DFT results

revTPSS predicts that pyrite FeS2 (Pa-3, no. 205) has a c33 of 417 GPa, a c44 of 117 GPa and a c66 of 117 GPa. Experiment gives it a C44 of 109 GPa (single crystal, ultrasonic). r2SCAN+rVV10 predicts that hexagonal Ni5Pr (P6/mmm, no. 191) (remark: 4f moments left out) has a magnetization M of 0.3 Bohr magnetons per atom. PBE+D3 gives tetragonal In5RhCe (P4/mmm, no. 123) an a-axis lattice constant of 4.647 Å and a lattice parameter c of 7.472 Å. When it is measured, a = 4.638, c = 7.521 Å (tetragonal HoCoGa5-type, single crystal, 1.9 K, single-crystal neutron diffraction). AM05 gives monoclinic In2Na2SiS6 (Cc, no. 9) a computed energy band gap of 2.4 eV. In the lab, it shows a band gap of 3.27 eV (monoclinic). BEEF-vdW gives cristobalite-like BPO4 a volume of 11 Å³ per atom. When it is measured, the volume is 10.38 Å³/atom (diffraction). vdW-DF2 predicts that Ag2In2GeSe6 (Cc) has an a-axis lattice constant of 13.413 Å, a length of lattice vector b of 7.909 Å, a lattice parameter c of 13.376 Å and a β of 109.52 °. In the lab, it shows a = 12.692, b = 7.492, c = 12.644 Å (on the paper's own axes). BEEF-vdW gives 1T-TiS2 a computed energy band gap of 0.1 eV. In experiments on it, the band gap is 0.2 eV (approximate, degenerate semiconductor). revPBE gives C15 Al2Ce an aggregate shear modulus of 48.8 GPa, an isotropic modulus of elasticity E of 118 GPa, a polycrystalline Poisson's ratio ν of 0.214, a c11 of 148 GPa, a c12 of 29.9 GPa and a c13 of 29.9 GPa. In the lab, it shows a Poisson's ratio of 0.168. PBE+D3 gives monoclinic TaCl3 (C2/m, no. 12) a volume of 23 Å³ per atom. Measurements on TaCl3 (Fd-3m) find a volume of 41.17 Å³/atom (diffraction). HSE06 hybrid DFT gives orthorhombic IrSe2 (Pnma, no. 62) a computed minimum direct band gap of 1.17 eV. G0W0 from r2SCAN, plus r2SCAN's shift by spin-orbit coupling gives calcite-type GaBO3 (based on the r2SCAN crystal structure) a computed energy band gap of 7.3 eV. BLYP gives orthorhombic GdSi (Pnma, no. 62) a spin contribution to the Gd magnetic moment of 7.01 Bohr magnetons.